Cr₃PtAu₄ (P2/m, monoclinic), -1.2% uniaxial strain along [100] by hybrid DFT (HSE06) → DOS within ~0.4 eV of E_F 0.328 states/eV per atom, max. atomic spin moment m_s 3.925 μ_B
Ta₃MnFe₂ (P4/mmm, tetragonal) by TM (remark: doubtful) → DOS within ~0.2 eV of E_F 0.607 states/eV per atom, max. atomic spin moment m_s 1.182 μ_B
Sc₃HfAg₄ (P4/mmm, tetragonal) by BLYP → formation energy from the elements -0.21 eV/atom
MnPd (P4/mmm, tetragonal), +1% biaxial strain in the (001) plane by DFT (PBEsol) (remark: not the ground state) → cell volume per atom 14.5 A^3/atom [experiment: unstrained MnPd (P4/mmm): volume 14.84 Å³/atom (diffraction)]
Fe₃Zn (I4/mmm, tetragonal) by DFT (PBEsol) → formation energy from the elements 0.05 eV/atom
YCrNi6 (P4/mmm) by DFT (PBEsol) → cell volume per atom 12.1 A^3/atom
C2HgN2 (I-42d), +3% shear strain between [110] and [001] by HSE06+BSE → lowest direct exciton binding energy 1.580 eV, E_X (lowest bright state) 5.124 eV, RI at 589 nm (incl. excitons) 1.739 [experiment: unstrained C2HgN2 (tetragonal, I-42d): refractive index 1.645 (at 589 nm, single value for anisotropic crystal)]
Ti₃Nb₂Ru₃ (Cmmm, orthorhombic), +4.5% shear strain between [010] and [100] by vdW-DF-cx → DOS within ~0.2 eV of E_F 0.728 states/eV per atom
TlNiInF₆ (P312, trigonal), on the lattice of TlNiGaF6 by CHGNet 0.3.0 (machine-learned potential) → bulk modulus K 34 GPa
La₃Ir₇Pd₂ (R3̄m, rhombohedral) by PET-OMat-S (machine-learned potential) → formation energy from the elements -0.59 eV/atom
NbCo₆Al₅ (Cmmm, orthorhombic) by DFT (r2SCAN) → theoretical E_gap 0.00 eV
CrC₂ (P6/mmm, hexagonal), on the lattice of CrB2 by DFT-LDA → orbital moment of the most magnetic element -0.026 μ_B